Compound & Space group & Case & measured & Theory & Remark & Result \\
\hline
Ga5AlAs4Sb2 & Pmm2 & - & - & hybrid DFT (HSE06) & - & theoretical largest Eg near the Fermi energy 0.983 eV; theoretical HOMO-LUMO gap 0.983 eV \\
monoclinic Ga5AlAs3Sb3 & #6 & - & - & hybrid DFT (HSE06) & - & theoretical largest Eg near the Fermi energy 0.289 eV; theoretical HOMO-LUMO gap 0.289 eV \\
ZrTiSn2Se8 & P3m1 & - & - & SCAN+rVV10 & - & theoretical largest Eg near the Fermi energy 0.344 eV; theoretical HOMO-LUMO gap 0.344 eV \\
CsAlTe3 & P21/c & - & - & hybrid DFT (HSE06) & - & theoretical largest Eg near the Fermi energy 2.010 eV; theoretical HOMO-LUMO gap 2.010 eV \\
trigonal InSiTe3 & #162 & W-for-In substitution, site fraction 1/6 & - & DFT (r2SCAN) & - & theoretical largest Eg near the Fermi energy 0.393 eV; theoretical HOMO-LUMO gap 0.393 eV \\
tetragonal calcium silicon nitride & #122 & - & CaSiN2 (Pbca): optical gap 4.5 eV (at an unstated temperature, by diffuse reflectance) & DD-r2SCANH & - & theoretical largest Eg near the Fermi energy 6.214 eV; theoretical HOMO-LUMO gap 6.214 eV \\
monoclinic K2NaInBr4 & #10 & Tl-for-In substitution, site fraction 1/4 & - & DD-r2SCANH & - & theoretical largest Eg near the Fermi energy 5.070 eV; theoretical HOMO-LUMO gap 5.070 eV \\
α-silicon nitride & - & Ag-for-Si substitution (site 1 of 2), site fraction 1/24 & undoped Si3N4 (P31c): optical gap 5.6 eV (powder, diffuse reflectance edge) & hybrid DFT (HSE06) & - & theoretical largest Eg near the Fermi energy 3.710 eV; theoretical HOMO-LUMO gap 1.305 eV; total magnetization of the cell 1 Bohr magnetons; highest spin magnetic moment among all atomic sites 0.330 Bohr magnetons \\
triclinic SrUSe2O8 & #2 & neutral vacancy on the O sublattice (site 3 of 8), 24 atoms per supercell & - & DSH & doubtful & theoretical largest Eg near the Fermi energy 3.986 eV \\
TaPO5 & P4/nmm & - & - & hybrid DFT (HSE06) & - & theoretical largest Eg near the Fermi energy 5.488 eV; theoretical HOMO-LUMO gap 5.488 eV \\
orthorhombic KAuSe & #63 & - & - & hybrid DFT (HSE06) & - & theoretical largest Eg near the Fermi energy 2.789 eV; theoretical HOMO-LUMO gap 2.789 eV \\
beta-Y2Si2O7 & C2/m & Ge substituting for O (site 3 of 3), 14.3% Ge & - & r2SCAN+D3(BJ)-ATM & - & theoretical largest Eg near the Fermi energy 1.609 eV; theoretical HOMO-LUMO gap 1.609 eV \\
orthorhombic Mg3ZnO4 & #44 & - & - & PBEsol+U & - & theoretical largest Eg near the Fermi energy 2.860 eV; theoretical HOMO-LUMO gap 2.860 eV \\
trigonal GaAl3As4 & #156 & - & Ga0.25Al0.75As (alloy, F-43m): band gap 2.0 eV (300 K, indirect, Schottky barrier photoresponse) & RS-DDH & - & theoretical largest Eg near the Fermi energy 1.791 eV; theoretical HOMO-LUMO gap 1.791 eV \\
chalcopyrite zinc silicon phosphide & - & In-for-Si substitution, site fraction 1/8 & undoped ZnSiP2 (chalcopyrite, I-42d): band gap 2.05 eV (single crystal, 298 K, approximate value) & DFT-PBEsol & - & theoretical largest Eg near the Fermi energy 1.147 eV; theoretical HOMO-LUMO gap 0.000 eV \\
RaCa2Sb2 & P-3m1 & S substituting for Sb, 1 in 12 & - & AM05 & doubtful: the moment doesn't fit the electron count, so bands are partly filled on this k-mesh & theoretical largest Eg near the Fermi energy 1.288 eV; theoretical HOMO-LUMO gap 0.000 eV \\
triclinic Bi6S11I & #1 & middle one of the dopant pairs & - & HSE06+D3(BJ) & - & theoretical largest Eg near the Fermi energy 1.771 eV; theoretical HOMO-LUMO gap 1.771 eV \\
orthorhombic MgLaNO & #29 & Sb-for-Mg substitution, site fraction 1/8 & - & DD-r2SCANH & - & theoretical largest Eg near the Fermi energy 1.535 eV; theoretical HOMO-LUMO gap 1.238 eV; total magnetization of the cell 1 Bohr magnetons; highest spin magnetic moment among all atomic sites 0.074 Bohr magnetons \\
monoclinic In3Al2Sb5 & #8 & - & - & hybrid DFT (HSE06) & - & theoretical largest Eg near the Fermi energy 0.990 eV; theoretical HOMO-LUMO gap 0.990 eV \\
monoclinic zinc sulfide & #8 & Co-for-Zn substitution (site 2 of 5), site fraction 1/15 & undoped ZnS (sphalerite, F-43m): band gap 3.6 eV & r2SCAN+rVV10 & - & theoretical largest Eg near the Fermi energy 1.736 eV; theoretical HOMO-LUMO gap 1.736 eV \\
monoclinic potassium cyanamide & #12 & - & - & hybrid DFT (HSE06) & - & theoretical largest Eg near the Fermi energy 4.459 eV; theoretical HOMO-LUMO gap 4.459 eV \\
MgZnSSe & Cm & - & - & hybrid DFT (HSE06) & - & theoretical largest Eg near the Fermi energy 3.051 eV; theoretical HOMO-LUMO gap 3.051 eV \\
tetragonal AgGa2AsSe2 & #119 & Zn-for-Ga substitution, site fraction 1/10 & - & hybrid DFT (HSE06) & - & theoretical largest Eg near the Fermi energy 0.852 eV; theoretical HOMO-LUMO gap 0.000 eV \\
wurtzite-stannite Cu2ZnGeS4 & Pmn21 & Ga substituting for Ge, 1 in 4 & undoped Cu2ZnGeS4 (orthorhombic, Pmn21): band gap 2.04 eV & SCAN+rVV10 & - & theoretical largest Eg near the Fermi energy 0.897 eV; theoretical HOMO-LUMO gap 0.000 eV \\
monoclinic Ba6SSe3Te2 & #12 & - & - & DFT-PBEsol & - & theoretical largest Eg near the Fermi energy 1.551 eV; theoretical HOMO-LUMO gap 1.551 eV \\
α-tin monosulfide & #62 & Cd-for-Sn substitution, site fraction 1/16 & undoped SnS (herzenbergite, Pnma): band gap 1.1 eV (indirect) & hybrid DFT (HSE06) & - & theoretical largest Eg near the Fermi energy 1.427 eV; theoretical HOMO-LUMO gap 1.427 eV \\
tetragonal germanium dioxide & #87 & vanadium-for-Ge substitution, 8.33% V-doped & undoped GeO2 (amorphous): optical gap 5.63 eV & r2SCAN50 & doubtful & theoretical largest Eg near the Fermi energy 7.364 eV \\
monoclinic strontium dialuminate & #15 & - & SrAl4O7 (C2/c): optical gap 5.11 eV (powder, doped with 15% Dy3+, combustion synthesis, UV absorption) & BEEF-vdW & - & theoretical largest Eg near the Fermi energy 4.097 eV; theoretical HOMO-LUMO gap 4.097 eV \\
hexagonal RbPbAs & #186 & neutral vacancy on the As sublattice, 24 atoms per supercell & - & DFT (r2SCAN) & doubtful: the cell, or its vacuum, may be too small for this result & theoretical largest Eg near the Fermi energy 0.366 eV \\
orthorhombic SrAl2Se2Te2 & #66 & neutral antisite Se on the Te sublattice, 28 atoms per supercell & - & B3PW91 & - & theoretical largest Eg near the Fermi energy 3.409 eV; theoretical HOMO-LUMO gap 3.409 eV \\
rock-salt gallium nitride & - & Pb-for-Ga substitution, site fraction 1/27 & undoped GaN (2H, P63mc): band gap 3.4 eV & HLE16 & - & theoretical largest Eg near the Fermi energy 0.778 eV; theoretical HOMO-LUMO gap 0.000 eV \\
gamma-indium monoselenide & - & - & band gap 1.25 eV (γ, single crystal, 298 K, PL peak energy, exfoliated multilayer flake about 20 nm thick, photoluminescence) & HSE06+D3(BJ) & - & theoretical largest Eg near the Fermi energy 1.192 eV; theoretical HOMO-LUMO gap 1.192 eV \\